- La3AlS6 [Cmc21, orthorhombic]: r2SCAN+rVV10 compression modulus 64 GPa
- Pr2SiO4(CN2) [P-1, triclinic]: r2SCAN+rVV10 compression modulus 100 GPa
- Sr3P4 [Fdd2, orthorhombic]: r2SCAN compression modulus 45 GPa
- Mg2MnSbO6 [P1, triclinic]: r2SCAN+U compression modulus 168 GPa
- D03 Ti3Nb: PBEsol compression modulus 129 GPa
- NiTaO4 [I41md, tetragonal]: r2SCAN+U compression modulus 190 GPa
- TiVFe6 [P4/mmm, tetragonal]: r2SCAN compression modulus 147 GPa
- Sc4Al4O11 [P1, triclinic]: r2SCAN+rVV10 compression modulus 212 GPa
- Y2GeAs [Cmcm]: r2SCAN compression modulus 81 GPa
- HfVO4 [C2/m]: r2SCAN+U compression modulus 152 GPa
- MgNi4O5(O2)2 [P2/c, monoclinic]: r2SCAN+U compression modulus 78 GPa
- BaPb3Te4 [R-3m, rhombohedral]: r2SCAN+rVV10 compression modulus 41 GPa
- DyTiO3Cl [C2/m, monoclinic]: r2SCAN+rVV10 compression modulus 108 GPa
- Ni2PdSi [P4/mmm, tetragonal]: r2SCAN compression modulus 222 GPa
- Sr4MnTi3O12 [R-3m, rhombohedral]: r2SCAN+U compression modulus 187 GPa
- Sr12Mn6O23 [P-1, triclinic]: r2SCAN+U compression modulus 126 GPa
- (CH8N5)(C4N5) [P21]: PBEsol compression modulus 7 GPa
- ilmenite CoMnO3: r2SCAN compression modulus 204 GPa
- Cr3Si-type triniobium aluminide: r2SCAN compression modulus 168 GPa [measured: bulk modulus 177 GPa (powder)]
- ordered Mg0.25Zn0.75S [P-43m, cubic]: r2SCAN+rVV10 compression modulus 75 GPa
- Te2Se [P63mc]: r2SCAN compression modulus 20 GPa
- Sr3Ir2Sn2 [Pbcm, orthorhombic]: r2SCAN+rVV10 compression modulus 64 GPa
- TbAu2Si2 [I4/mmm, tetragonal]: r2SCAN compression modulus 128 GPa
- Zr2Mn3Ni [R-3m, rhombohedral]: r2SCAN compression modulus 109 GPa